Within DD-r²SCANH with spin-orbit coupling, MgCd<sub>2</sub>Te<sub>3</sub> (Cc) is found to have a calculated E<sub>gap</sub> of 2.26 eV.
Sn2O3 (P21/c) was studied in optB86b-vdW, where its volume equals 15.3 Å³/atom.
a (111)-oriented PuTl<sub>7</sub> surface (Fm-3m) was studied in r2SCAN meta-GGA (remark: on the PuTl3 side of (111), C next to Pu, H to Pu and Tl), where its DFT-r2SCAN reaction barrier for CH<sub>4</sub> dissociation from the adsorbed molecular precursor equals 1.55 eV, its r2SCAN E<sub>act</sub> for surface dissociation of CH<sub>4</sub> (gas-phase initial state) equals 1.317 eV, its E<sub>FS</sub>(CH<sub>4</sub> dissociation, adjacent fragments, r²SCAN) equals 0.93 eV and its transition-state (TS) energy for CH<sub>4</sub> splitting at the r2SCAN level equals 1.32 eV.
Within r²SCAN+rVV10, KBa<sub>4</sub>O<sub>5</sub> (Immm) is found to have a volume of 20.6 Å³/atom.
a (110)-oriented Ga<sub>16</sub>PN<sub>15</sub> surface (Im-3m) was studied in r2SCAN meta-GGA, where its ionization potential equals 5.18 eV.
Within r2SCAN meta-GGA, the hydrogen interstitial in La<sub>2</sub>Mg<sub>3</sub>Sn<sub>4</sub> (Cmce) is found to have an E<sub>b</sub> of one added H atom of -0.01 eV, an effective volume of one added hydrogen atom of 3.8 Å3 and a ΔM<sub>tot</sub> of the cell on adding one H atom of 0.00 μ_B.
When Y (P63/mmc) is measured, the volume is 33.01 Å³/atom (diffraction). body-centered cubic yttrium (NM calculation) was studied in r²SCAN+rVV10, where its volume equals 33.2 Å³/atom.
Within r2SCAN meta-GGA, the (01-12) surface of Sc3SbSe2 (P-3m1) is found to have a surface formation energy of 0.49 J m-2.